Calculated properties

Compound	Space group	measured	Theory	Result
NaPdPCl6	P-1, triclinic	-	the Bethe-Salpeter equation (on r2SCAN's bands)	total oscillator strength of the first bright exciton 0.13 per nm³; height of the lowest singlet exciton above the lowest triplet 492.4 meV; best-polarised oscillator strength of the first bright exciton 0.4 per nm³; binding energy of the lowest singlet exciton by the Bethe-Salpeter equation 1.985 eV; height of the first bright exciton above the lowest singlet 1413 meV; separation of the lowest singlet from the first that isn't dark 365 meV
post-perovskite aluminum(III) oxide	-	Al2O3 (R-3c): exciton binding = 0.13 eV (from a model of the critical points, by vacuum ultraviolet spectroscopy)	the Bethe-Salpeter equation (on r2SCAN's bands)	total oscillator strength of the first bright exciton 0.98 per nm³; best-polarised oscillator strength of the first bright exciton 3.0 per nm³; binding energy of the lowest singlet exciton by the Bethe-Salpeter equation 0.425 eV; height of the first bright exciton above the lowest singlet 0.000 meV; separation of the lowest singlet from the first that isn't dark 0.000 meV
Tl2PbBi2O6	P-3, trigonal	-	the Bethe-Salpeter equation (on r2SCAN's bands)	total oscillator strength of the first bright exciton 0.39 per nm³; height of the lowest singlet exciton above the lowest triplet 87.0 meV; binding energy of the lowest singlet exciton by the Bethe-Salpeter equation 0.294 eV; height of the first bright exciton above the lowest singlet 0.000 meV
CsRbHfO3	Cmcm, orthorhombic	-	the Bethe-Salpeter equation (on r2SCAN's bands)	total oscillator strength of the first bright exciton 0.42 per nm³; height of the lowest singlet exciton above the lowest triplet 52.1 meV; best-polarised oscillator strength of the first bright exciton 1.3 per nm³; binding energy of the lowest singlet exciton by the Bethe-Salpeter equation 0.605 eV; height of the first bright exciton above the lowest singlet 378 meV; separation of the lowest singlet from the first that isn't dark 13 meV
Hg3HfSe2F6	P-3m1, trigonal	-	the Bethe-Salpeter equation (on r2SCAN's bands)	total oscillator strength of the first bright exciton 8.22 per nm³; height of the lowest singlet exciton above the lowest triplet 400.6 meV; best-polarised oscillator strength of the first bright exciton 12.3 per nm³; binding energy of the lowest singlet exciton by the Bethe-Salpeter equation 0.510 eV; height of the first bright exciton above the lowest singlet 0.000 meV
Sc2VO4(AsO4)	I-4m2, tetragonal	-	the Bethe-Salpeter equation (on r2SCAN's bands)	total oscillator strength of the first bright exciton 0.71 per nm³; height of the lowest singlet exciton above the lowest triplet 313.1 meV; best-polarised oscillator strength of the first bright exciton 2.1 per nm³; binding energy of the lowest singlet exciton by the Bethe-Salpeter equation 1.357 eV; height of the first bright exciton above the lowest singlet 286 meV
PbCl2-type tin dichloride	-	-	the Bethe-Salpeter equation (on r2SCAN's bands)	total oscillator strength of the first bright exciton 1.24 per nm³; height of the lowest singlet exciton above the lowest triplet 395.5 meV; best-polarised oscillator strength of the first bright exciton 3.7 per nm³; binding energy of the lowest singlet exciton by the Bethe-Salpeter equation 0.519 eV; height of the first bright exciton above the lowest singlet 106 meV
nitronium nitrate (N2O5)	P63/mmc	-	the Bethe-Salpeter equation (on r2SCAN's bands)	total oscillator strength of the first bright exciton 0.14 per nm³; splitting between the lowest singlet and triplet excitons 310.8 meV; best-polarised oscillator strength of the first bright exciton 0.2 per nm³; binding energy of the lowest singlet exciton by the Bethe-Salpeter equation 1.685 eV; height of the first bright exciton above the lowest singlet 109 meV